Calculated properties

DFT (PBEsol) run on tetragonal Nb2CN [No. 123] finished: calculated band gap = 0.00 eV
DFT (PBEsol) run on rhombohedral Li2TaNbO6 [No. 148], (0001) biaxial strain, ε = -1.5% finished: strain perpendicular to the (0001) plane = 1.102 %
DFT (PBE) run on K4Li2AsP [Amm2], +3% biaxial strain in the (001) plane, other dimensions held finished: calculated band gap = 0.63 eV
MACE-MPA-0+D3(BJ) (machine-learned potential) run on orthorhombic BiNbO4 [No. 65] finished: volume = 14.5 Å³/atom [observed: BiNbO4 (P-1): volume = 13.55 Å³/atom (diffraction)]
DFT (PBEsol) run on hexagonal Ti3Co3Ge2Si [No. 174], uniaxial strain ∥ [1-100]: +2.4% finished: volume = 13.2 Å³/atom
SCAN run on tetragonal MgPbO2 [No. 99] finished: effective mass of electrons = 0.39 m₀
DFT (PBE) run on orthorhombic K2NaNiAs2 [No. 72] finished: unit-cell parameter a = 6.910 Å, b = 14.53 Å, unit cell dimension c = 6.426 Å
DFT (PBEsol) run on HfZrN2 [P4/mmm], +2% biaxial strain in the (001) plane finished: lowest zone-centre optic mode frequency (negative when imaginary) = 169.3 1/cm
DFT (PBEsol) run on GeMgO2 [P21/m] finished: ΔEf = -1.79 eV/atom
HSE03 run on GaSbSeTe2, 2D sheet, lattice fixed to that of InSbSeTe2 finished: calculated Eg (direct) = 1.227 eV
revPBE run on orthorhombic MgCd3Se4 [No. 38], uniaxial strain ∥ [100]: -1.5% finished: effective mass of electrons = 0.10 m₀
PET-MAD-S 1.6 (machine-learned potential) run on orthorhombic CuSn4 [No. 68], (010) biaxial strain, ε = +3% (remark: doubtful) finished: E_strained − E_unstrained = 31.36 meV per atom, avg. in-plane stress (+ = tension) = 1.687 GPa
r2SCAN+D3(BJ) run on tetragonal NbOCl3 [No. 136] finished: unit-cell parameter a = 10.92 Å, unit cell dimension c = 3.792 Å, density ρ = 3.160 g/cm³, nearest-neighbor distance averaged over all atoms = 2.186 Å, shortest Cl–neighbor distance in the first coordination shell = 2.275 Å, longest center-to-vertex distance in the Cl coordination polyhedron = 2.562 Å [observed: a = 10.87, c = 3.96 Å (tetragonal), density = 3.05 g/cm³]
MACE-MPA-0 (machine-learned potential) run on IrCo5 [Cmmm], -2% uniaxial strain along [100] finished: E_strained − E_unstrained = 3.103 meV per atom, uniaxial stress σ (positive in tension) = -4.088 GPa
PBE+U run on monoclinic Ca2FeB2O6 [No. 14] finished: ΔEf = -2.92 eV/atom
r2SCAN+rVV10 run on thiospinel MgCr2S4, 5 GPa finished: bulk modulus = 114 GPa
MACE-MPA-0 (machine-learned potential) run on NaAsSeTe [P3m1] finished: volume = 33.8 Å³/atom
PBEsol+U run on monoclinic GeSn3O8 [No. 10] finished: volume = 11.6 Å³/atom
DFT (PBE) run on cubic Na3Bi [No. 225] finished: bulk modulus = 19 GPa
r2SCAN meta-GGA run on orthorhombic Ge2SeTe [No. 31], applied [001]–[010] shear of +2.25% finished: harmonic mean of the directional hole effective masses = 0.205 m₀
r2SCAN meta-GGA run on orthorhombic LuAlO3 [No. 74] finished: effective mass of electrons = 0.68 m₀
rev-vdW-DF2 run on trigonal W4SSe7 [No. 156], +2.4% biaxial (0001) strain at constant perpendicular cell length finished: nearest-neighbor distance averaged over all atoms = 2.542 Å, shortest Se–neighbor distance in the first coordination shell = 2.558 Å, longest center-to-vertex distance in the Se coordination polyhedron = 2.567 Å
PET-OMat-S+D3(BJ) (machine-learned potential) run on Bi3Te2Se [P-3m1] finished: G_VRH = 17.62 GPa, E_VRH = 46.37 GPa, elastic stiffness constant C11 = 70.94 GPa, elastic stiffness constant C12 = 30.42 GPa, elastic stiffness constant C13 = 33.01 GPa, elastic stiffness constant C33 = 48.56 GPa
DFT (PBEsol) run on Ge2SSe, 2D sheet, strained +2% along both in-plane axes finished: lowest zone-centre optic mode frequency (negative when imaginary) = 74.30 1/cm